PET-OMat-S (machine-learned potential) run on Zr2CrAu (Fm-3m) finished: longitudinal speed of sound in a polycrystal = 3.637 km/s, transverse speed of sound in a polycrystal = 1.675 km/s, elastic Debye temperature = 212.0 K
PET-OMAD-S (machine-learned potential) run on In2Ni6N (Fm-3m) finished: longitudinal speed of sound in a polycrystal = 4.896 km/s, transverse speed of sound in a polycrystal = 2.229 km/s, elastic Debye temperature = 329.1 K
PBEsol run on In4Ag3CdSr4 (Pm) finished: longitudinal speed of sound in a polycrystal = 3.371 km/s, transverse speed of sound in a polycrystal = 1.807 km/s, elastic Debye temperature = 200.5 K
PBEsol run on SnHgCu2SeSTe2 (P1) finished: longitudinal speed of sound in a polycrystal = 3.628 km/s, transverse speed of sound in a polycrystal = 1.779 km/s, elastic Debye temperature = 201.5 K
r2SCAN run on Ba2Y2Ag2S2TeSe3 (Cm) finished: longitudinal speed of sound in a polycrystal = 3.942 km/s, transverse speed of sound in a polycrystal = 2.252 km/s, elastic Debye temperature = 248.5 K
HSE06 run on Ni5Mn (Cmmm) finished: longitudinal speed of sound in a polycrystal = 5.296 km/s, transverse speed of sound in a polycrystal = 2.927 km/s, elastic Debye temperature = 429.3 K
PBEsol run on YLuOs4Si4 (Cmmm) finished: longitudinal speed of sound in a polycrystal = 5.108 km/s, transverse speed of sound in a polycrystal = 2.735 km/s, elastic Debye temperature = 359.1 K
PBEsol run on FeSi-type cobalt monosilicide finished: longitudinal speed of sound in a polycrystal = 7.765 km/s, transverse speed of sound in a polycrystal = 4.327 km/s, elastic Debye temperature = 654.1 K; vs experiment: Debye temperature 625 K (single crystal, from elastic constants, from measured low-temperature elastic constants)